Simulation summary

1. Cl2O (space group I41/amd): r²SCAN+rVV10 calculated band gap 1.28 eV
2. Rb2Ti2O5 (space group C2/m): r²SCAN+rVV10 calculated band gap 4.13 eV
3. Li2ZrN2 (space group P-3m1): DD-r²SCANH with spin-orbit coupling calculated band gap 3.06 eV
4. NaNbO2(OH)2 (space group Pnc2): r2SCAN meta-GGA calculated band gap 3.91 eV
5. SrGeO3 (space group P-1): r²SCAN+rVV10 calculated band gap 4.17 eV [observed: SrGeO3 (cubic perovskite, Pm-3m): band gap = 2.7 eV]
6. ScSe (space group P-6m2): r2SCAN meta-GGA calculated band gap 0.00 eV
7. Ba2NI (space group R-3m): HSE06 hybrid DFT calculated band gap 1.92 eV
8. NaGaCl4 (space group P212121): HSE06 hybrid DFT calculated band gap 5.89 eV
9. Cs2SnTe5 (space group I4/mcm): HSE06 hybrid DFT calculated band gap 1.27 eV
10. Li7BaZn4 (space group P-3m1): r2SCAN meta-GGA calculated band gap 0.00 eV
11. RbSeO2F (space group Cm): HSE06 hybrid DFT calculated band gap 3.92 eV
12. NaRhF4 (space group Cmmm): HSE06 hybrid DFT calculated band gap 3.36 eV
13. ZrRhP (space group F-43m): GW (G₀W₀@r²SCAN) calculated band gap 1.86 eV
14. ZrF3 (space group P4/ncc): r2SCAN meta-GGA calculated band gap 1.44 eV
15. Ba3W2O9 (space group R-3m): DD-r²SCANH with spin-orbit coupling calculated band gap 4.88 eV
16. MgHgCr2O8 (space group C2/m): G0W0 with spin-orbit coupling calculated band gap 3.51 eV
17. LiAlS2 (space group I-42d): HSE06 hybrid DFT calculated band gap 4.60 eV
18. K3BiF6 (space group Fm-3m): HSE06 hybrid DFT calculated band gap 5.77 eV
19. Li2TiO3 (space group Imm2): HSE06 hybrid DFT calculated band gap 4.28 eV
20. Na2PbO3 (space group C2/m): HSE06 hybrid DFT calculated band gap 2.58 eV
21. Zr3TiGe2O12 (space group C2): r2SCAN meta-GGA calculated band gap 3.76 eV
22. Li2HfI6 (space group R-3): r²SCAN+rVV10 calculated band gap 2.42 eV
23. BaBi2Sb2O9 (space group I4/mmm): HSE06 hybrid DFT calculated band gap 1.75 eV
24. LuCuTe2 (space group R3m): HSE06 hybrid DFT calculated band gap 0.99 eV